First-principles data

formula, symmetry, system, method, remark, average volume per atom [A^3/atom], experiment
ZrSeTe, "P-6m2, hexagonal", -, PBE+D3(BJ), -, 26.7, -
Na2AgSn, "P6_3/mmc, hexagonal", +0.75% uniaxial strain parallel to [0001], PET-MAD-S 1.6 (machine-learned potential), -, 25.9, -
Sb2S2Te, "I4/mmm, tetragonal", at p = 8 GPa, PET-OMat-S (machine-learned potential), -, 23.0, -
cubic BaPbO3, "Pm-3m, cubic", -, PBEsol, -, 15.8, BaPbO3 (C2/m): volume 15.47 Å³/atom (diffraction)
Rb4Br3Cl, Im-3m, -, MACE-MPA-0 (machine-learned potential), -, 35.6, -
CoAg, "P-6m2, hexagonal", under biaxial strain of -1% in the (11-20) plane, EAM (force field), -, 14.1, -
MoW2NbC4, "Pmm2, orthorhombic", at p = 5 GPa, PET-OMAD-S (machine-learned potential), -, 10.4, -
Ni3Cu5, Cm, +1.5% biaxial strain in the (001) plane, MACE-MPA-0 (machine-learned potential), -, 11.7, -
NbSe2F, "Amm2, orthorhombic", -, PBEsol, -, 26.6, -
rock-salt AgF, Fm-3m, -1.2% uniaxial strain along [001], optB88-vdW, -, 15.5, unstrained AgF (Fm-3m): volume 14.89 Å³/atom (diffraction)
Co3RuGeSi3, "R3, rhombohedral", -, PBE, -, 11.9, -
YSc3Al2N6, "P3m1, trigonal", P3m1 atomic arrangement with 8% mixed pairs, PET-OMAD-S (machine-learned potential), -, 10.7, -
NiCu3Al4, "P4/mmm, tetragonal", -, PBEsol, -, 12.6, -
SiC, "Cm, monoclinic", -, MEAM (force field), -, 10.3, SiC (R3m): volume 10.34 Å³/atom (diffraction)
Ge7C, "P3m1, trigonal", -, GFN1-xTB (tight binding), -, 21.5, -
Mn3NiCu2Al6, "P2/m, monoclinic", at p = 4.5 GPa, LAK, doubtful, 13.2, -
SrSn3O4, "Cm, monoclinic", -, rev-vdW-DF2, -, 17.9, -
MnZn, "Pm-3m, cubic", -, PBEsol, -, 12.7, volume 14.47 Å³/atom (diffraction)
tetragonal NbRu, -, at p = 3 GPa, PBEsol, -, 15.3, NbRu (P4/mmm) at ambient pressure: volume 15.21 Å³/atom (diffraction)
WTeMoO9, "P2/m, monoclinic", -, PBEsol, -, 14.8, -
cubic perovskite BaFeO3, -, "AFM, alternating (001) planes", BLYP, -, 13.1, "BaFeO3 (R3m): volume 13.08 Å³/atom (293 K, diffraction)"
Sc2InAlO6, "R3, rhombohedral", under biaxial strain of +1% in the (0001) plane, r2SCAN, -, 11.2, -
Al2Ge4O11, P-1, -, r²SCAN+D3(BJ), -, 13.4, -
PbAl2CGe, "P3m1, trigonal", -, PBE, -, 19.3, -